DFT results

- PdNi2InSb [P3m1], (11-20) surface, 4.2 Å film: HSE12s theoretical VBM–CBM gap 0.00 eV
- bromellite (beryllium oxide), P replacing O (P_O), 6.25% P: HSE06 hybrid DFT theoretical width of the largest electronic gap close to EF 4.266 eV, theoretical E_LUMO − E_HOMO 1.889 eV, total magnetic moment per cell 1 μ_B, largest atomic spin magnetic moment 0.348 μ_B [measured: undoped BeO (wurtzite, P63mc): band gap = 10.6 eV]
- Sr2Sc2Bi2S [I4/mmm], neutral Sc vacancy, 35-atom cell, from the pure elements: r2SCAN meta-GGA formation energy E_f -0.17 eV
- FeBi2F8 [C2/m], (001) surface, 8.8 Å film: r2SCAN meta-GGA valence band maximum below the vacuum level 2.94 eV
- HNiOF [R3m], Pd replacing Ni (Pd_Ni), 1 in 7: r2SCAN meta-GGA (remark: doubtful: the run may have ended in a false, metastable or unconverged electronic or spin state) theoretical width of the largest electronic gap close to EF 1.905 eV, theoretical E_LUMO − E_HOMO 1.905 eV
- indium(I) selenide [P6_3/mmc]: DFT-LDA near-Fermi-level density of states (DOS, window half-width ≈ 0.2 eV) 0.325 states/eV per atom
- Ca6Sn2O [P-3m1]: GGA-PBEsol formation energy from the elements -1.13 eV/atom
- UV2 [Fd-3m], neutral vacant U site (Va_U), 24-atom cell: GGA-PBEsol (remark: doubtful: the average over energy may be far from the value at the Fermi level itself, and can even change the other way) near-Fermi-level density of states (DOS, window half-width ≈ 0.4 eV) 1.919 states/eV per atom
- aluminum selenide, (110)-cut slab, about 7 Å thick, with S for the outermost Se: mBEEF conduction band minimum below the vacuum level 3.53 eV
- Mg3MoN4(110) slab [C2/m], 11.2 Å film: HISS theoretical VBM–CBM gap 3.15 eV
- NiAs-type SnCu [P63/mmc], Pt substituting for Cu, 1 in 16: r2SCAN meta-GGA ΔE_sub -1.31 eV
- Ca5Pd4Au [P4/mmm]: HISS theoretical VBM–CBM gap 0.00 eV
- V2Rh9Al [P4/mmm], neutral vacant vanadium site (Va_V), 48-atom cell: GGA-PBEsol near-Fermi-level density of states (DOS, window half-width ≈ 0.4 eV) 0.906 states/eV per atom
- La6SiGe2Se3 [P-1], P replacing Ge (P_Ge), 1 in 6: r2SCAN meta-GGA lattice parameter a 4.386 Å, b-axis length 8.788 Å, c 9.825 Å, average of the 6 shortest interatomic distances from the doping site 3.040 Å, volumetric strain based on volume per atom -0.646 %
- magnesium metasilicate post-perovskite [Cmcm], Ir replacing Mg (Ir_Mg), 1 in 6: GGA-PBEsol total magnetic moment per cell 1 μ_B, largest atomic spin magnetic moment 0.552 μ_B
- technetium trichloride [R-3m]: DFT-LDA theoretical width of the largest electronic gap close to EF 0.747 eV, theoretical E_LUMO − E_HOMO 0.747 eV